Calculated properties

crystal & space group & case & method & remark & result & experiment \\
\hline
hexagonal NbSSe & P63mc & atomically thin sheet, 4 ML & PBE+D3(BJ) & - & energy of cleavage 0.6 J m⁻² & - \\
hexagonal AlInO3 & P63/mmc & neutral indium self-interstitial, 30-atom cell, chemical potentials of the pure elements & DFT (PBEsol) & - & ΔEf 6.7 eV & - \\
hexagonal ZrN & P63/mmc & hafnium dopant on a zirconium site, 12.5% Hf substitution & DFT (PBEsol) & - & average DOS within approximately ±0.4 eV of the Fermi level 0.265 states/eV per atom & - \\
rhombohedral ordered In0.5Ga0.5S0.5Se0.5 & R3m & nitrogen dopant on a sulfur site (next to 3 In), 1 out of 8 & r2SCAN+D3(BJ) & - & energy of substitution 2.8 eV & - \\
TiS & - & (10-10)-oriented film, ~8 Å thick, outermost S replaced by Te & DFT (r2SCAN) & - & net magnetization 0.3 Bohr magnetons per atom & - \\
CrBr3 & - & sheet & DFT (r2SCAN) & doubtful: it includes the strain energy of another functional's geometry & formation energy from the elements -1.2 eV atom⁻¹ & - \\
tetragonal Ti2LaKO6 (100) & I-42m & 11.1 Å thick film & SevenNet-l3i5 (machine-learned potential) & - & specific surface energy 0.7 J m⁻² & - \\
tetragonal NbAsO5 & P4/nmm & - & r2SCANh & - & computed VBM–CBM gap 4.6 eV & - \\
hexagonal HfScSi (11-20) & P63/mmc & 9.3 Å thick film & optB88-vdW & - & average DOS within approximately ±0.2 eV of the Fermi level 1.155 states/eV per atom & - \\
orthorhombic TiWO4 (100) & Imm2 & 8.0 Å thick film & DFT (PBEsol) & - & mean nearest-neighbour distance 1.822 Å; separation of the film's two opposite outermost atomic planes 6.894 Å; shortest interatomic distance 1.757 Å & - \\
monoclinic VFeSi2 & P21 & - & DFT (LDA) & doubtful: it includes the strain energy of another functional's geometry & formation energy from the elements -0.5 eV atom⁻¹ & - \\
monoclinic TiGeSi (001) & C2/c & 10.8 Å thick film & PW91 & - & average DOS within approximately ±0.2 eV of the Fermi level 0.662 states/eV per atom & - \\
trigonal ordered GaP0.5As0.5 (11-20) & P3m1 & 3.9 Å thick film & DFT (PBE) & doubtful: it includes the strain energy of another functional's geometry & specific surface energy 0.5 J m⁻² & - \\
trigonal Pb3Si2C3 & P3m1 & atomically thin sheet, 2 ML & WC & - & average DOS within approximately ±0.2 eV of the Fermi level 0.201 states/eV per atom & - \\
Mn2NiAg & P4/mmm & (110) surface, 6.1 Å film & DFT (PBE) & - & maximum local spin moment 3.784 μ_B & - \\
trigonal VTaC (11-20) & P3m1 & 7.5 Å thick film & DFT (r2SCAN) & - & computed VBM–CBM gap 0.0 eV & - \\
trigonal ordered ZnS0.25Se0.5Te0.25 (11-20) & P3m1 & 10.0 Å thick film & HSE06@PBE & - & computed VBM–CBM gap 2.5 eV & - \\
monoclinic ordered Zr0.5Ti0.5O2 (010) & P2/c & 11.0 Å thick film & hybrid DFT (HSE06) & - & computed VBM–CBM gap 4.4 eV & bulk Zr0.5Ti0.5O2 (alloy, Pbcn): band gap 3.65 eV (diffuse reflectance at room temperature) \\
trigonal ZnHg2S2Se (11-20) & P3m1 & 8.3 Å thick film & r2SCAN+D3(BJ)-ATM & doubtful: it includes the strain energy of another functional's geometry & specific surface energy 0.3 J m⁻² & - \\
trigonal ordered InAs0.5P0.5 & P3m1 & zinc dopant on an indium site (next to 1 As and 3 P), 1 out of 18 & DFT (LDA) & doubtful: it includes the strain energy of another functional's geometry & energy of substitution 0.5 eV & - \\
orthorhombic ZnMgHF3 (110) & Cmcm & 4.5 Å thick film & DFT (PBEsol) & - & computed VBM–CBM gap 5.9 eV & - \\
rhombohedral Y4LaN5 (11-20) & R-3m & 7.0 Å thick film & DFT (PBE) & - & valence band maximum below the vacuum level 2.7 eV & - \\
orthorhombic CdCl2 & Pnnm & - & hybrid DFT (HSE06) & - & computed smallest direct gap 3.889 eV & CdCl2 (R-3m): band gap 6.4 eV (single crystal, near-normal-incidence reflectance) \\
orthorhombic AlGa2As3 (010) & Imm2 & 6.0 Å thick film & DFT (PBEsol) & - & conduction band minimum below the vacuum level 5.1 eV & - \\